1. La3YO6 (Ia-3), (111) surface: r²SCAN valence band maximum below the vacuum level 4.9 eV
2. NaSrZn3Si (Fmmm): r2SCAN+rVV10 calculated E_gap 0.0 eV
3. CaCo2Si3 (I4/mmm): r²SCAN volume per atom 15 Å³ per atom
4. V5P2N (Pbam): r²SCAN rigidity modulus 127 GPa, E 322 GPa
5. Mg2GeSiAs4 (I-4): r2SCAN+rVV10 κph,a (300 K, r2SCAN BTE) 15.53 W m-1 K-1, lattice thermal conductivity along the b axis at 300 K (BTE, r2SCAN) 15.53 W m-1 K-1, lattice thermal conductivity along the c axis at 300 K (BTE, r2SCAN) 16.49 W m-1 K-1, phonon MFP at 50% of cumulative κL at 300 K from the Boltzmann transport equation with r2SCAN 219.9 nm, r2SCAN-BTE orientationally averaged lattice thermal conductivity at 300 K in the isotopically pure limit 16.12 W m-1 K-1, 4ph scattering rate Γ_4ph normalised by the total rate for heat-carrying modes at 300 K (BTE with r2SCAN force constants) 10.5 %
6. Hf2RuAl3 (P63/mmc), (10-10) surface: PBEsol E_vac − EF 3.9 eV
7. BaSr3Zr4O12 (P4/mmm): DD-r2SCANH with spin-orbit coupling calculated E_gap 5.8 eV
8. AsSe2 (P2_1): AMSET without the carriers' screening of phonons (r2SCAN's bands fitted to HSE06's, with spin-orbit coupling) polar optical phonon (POP) fraction of intrinsic hole scattering at 600 K 91 %, AMSET peak σS² along the most favorable axis divided by σS² along the least favorable axis at equal p-type doping and 600 K 1.6, maximum p-type power factor along the best axis at 600 K from AMSET 10.9 μW/(cm K²), hole conductivity σp from AMSET (10¹⁹ holes/cm³, 600 K) 10 S/cm, hole drift mobility μ computed using AMSET at a carrier density of 10¹⁹ cm⁻³ and 600 K 6 cm²/(V s)
9. Li2SnS3 (C2/c): r2SCAN+rVV10 volume per atom 18 Å³ per atom; vs lab value: volume 18.06 Å³/atom (296 K, diffraction)
10. Mg2ZnS3 (Cmc2_1), temperature: 600, bands: hse06, carriers: electrons, doping: 19: r2SCAN's bands fitted to HSE06's (with spin-orbit coupling) bandgap of the input band structure (HSE06 with SOC) 4.22 eV
11. Ga4GeTe3 (Pm-3m): r2SCAN+rVV10 magnetization M 0.0 μB per atom
12. Sc2GeI2 (R-3m): G0W0 from r2SCAN onset energy of fast electron-initiated impact ionization (G0W0) 3.57 eV, calculated G₀W₀ QP energy gap taken as input to the ionization rates 0.66 eV, G0W0 onset of fast hole-initiated impact ionisation 3.8 eV, one-shot GW lifetime of electrons 15 eV above the bottom of the conduction band 0.41 fs